{"formula": "GaSeS", "sg": "No. 1", "xc": "PBEsol", "remark": "doubtful", "static relative permittivity": 13.4}
{"formula": "BaMg₂Si₂O₇", "sg": "No. 15", "case": "under uniaxial strain of -1% in the [100] direction", "xc": "HSE06", "average electron effective mass [mₑ]": 0.42}
{"formula": "SrTeF₆", "sg": "No. 12", "xc": "PBEsol", "ΔEf [eV per atom]": -2.72}
{"formula": "Fe7Sn", "sg": "I4/mmm", "xc": "PBEsol", "ΔEf [eV per atom]": 0.04}
{"formula": "MgSn2P2", "sg": "R-3m", "xc": "HSE06", "volume [Å3/atom]": 22.3}
{"formula": "Mo₅Cr", "sg": "No. 12", "xc": "OFR2", "remark": "doubtful: it includes the strain energy of another functional's geometry", "ΔEf [eV per atom]": 0.06}
{"formula": "TaPd", "sg": "No. 129", "xc": "LAK", "computed Eg [eV]": 0.00}
{"formula": "Hf₂S", "sg": "No. 194", "xc": "HSE12s+SOC", "computed Eg [eV]": 0.00}
{"formula": "Ga3Cd2", "sg": "R-3m", "xc": "MACE-MPA-0 (machine-learned potential)", "volume [Å3/atom]": 21.3}
{"formula": "LiRuSi₂O₆", "sg": "No. 146", "xc": "CHGNet 0.3.0 (machine-learned potential)", "remark": "without LO-TO splitting", "highest optical phonon frequency at Γ [cm-1]": 711}
{"formula": "C18H15IF3NO", "sg": "P1", "xc": "DD-RSH-CAM", "computed smallest valence-to-conduction band gap at the same k-point [eV]": 6.175}
{"formula": "Zn₂InSb₂", "sg": "No. 139", "case": "(110) biaxial strain, ε = -1.2%", "xc": "HSE06", "density of states within about 0.2 eV of the Fermi energy [states/eV per atom]": 0.294, "E_strained − E_unstrained [meV per atom]": 1.373, "average of the two in-plane principal stresses (tension taken as positive) [GPa]": -0.655}
{"formula": "RuPd4PtSi3", "sg": "Amm2", "xc": "HSE06", "density of states within about 0.2 eV of the Fermi energy [states/eV per atom]": 0.274}
{"formula": "Ni₅Si", "sg": "No. 65", "case": "(001) biaxial strain, ε = +0.8%", "xc": "PBEsol", "lattice parameter a [angstrom]": 3.530, "unit-cell edge length b [angstrom]": 10.32, "lattice parameter c [angstrom]": 3.444, "density [g/cm³]": 8.514, "mean nearest-neighbour distance [angstrom]": 2.421, "minimum first-shell distance around Si [angstrom]": 2.425}
{"formula": "TaMnNi5Rh", "sg": "Pmmm", "xc": "PBEsol", "density of states within about 0.2 eV of the Fermi energy [states/eV per atom]": 0.765, "spin polarization P close to the Fermi level [%]": 7.11, "maximum site-projected spin moment [μ_B]": 3.306}
{"formula": "Y6Co4AgAu", "sg": "I4/mmm", "xc": "MACE-MPA-0 (machine-learned potential)", "remark": "without LO-TO splitting", "highest optical phonon frequency at Γ [cm-1]": 168}
{"formula": "MgHgSe₂", "sg": "No. 6", "xc": "HSEsol", "remark": "doubtful: it includes the strain energy of another functional's geometry", "energy difference ΔE with respect to the Cm ordered configuration [meV per atom]": 1.135}
{"formula": "Cu2O", "sg": "Pn-3m", "xc": "PET-OMAD-S (machine-learned potential)", "volume [Å3/atom]": 12.6, "measured": "volume = 12.97 Å³/atom (diffraction)"}
{"formula": "Sr₃Rh₇Cu₂", "sg": "No. 166", "case": "external pressure of 2.5 GPa", "xc": "optB88-vdW", "density of states within about 0.4 eV of the Fermi energy [states/eV per atom]": 1.159}
{"formula": "YOs3B2", "sg": "P6/mmm", "xc": "BEEF-vdW", "computed Eg [eV]": 0.00, "measured": "YOs3B2 (orthorhombic): band gap = 0 eV (a metal, no gap)"}
{"formula": "Hf2TaZrS8", "sg": "P3m1", "xc": "rSCAN", "density of states within about 0.4 eV of the Fermi energy [states/eV per atom]": 0.245}
{"formula": "WTiMo₂O₈", "sg": "No. 8", "xc": "PBEsol", "volume [Å3/atom]": 12.0}
{"formula": "ScBi₃Se₄Te₂", "sg": "No. 8", "xc": "rev-vdW-DF2", "average electron effective mass [mₑ]": 0.26}
{"formula": "tetragonal CrB", "sg": "I41/amd", "xc": "PBEsol", "volume [Å3/atom]": 8.1, "measured": "CrB (Cmcm): volume = 8.55 Å³/atom (diffraction)"}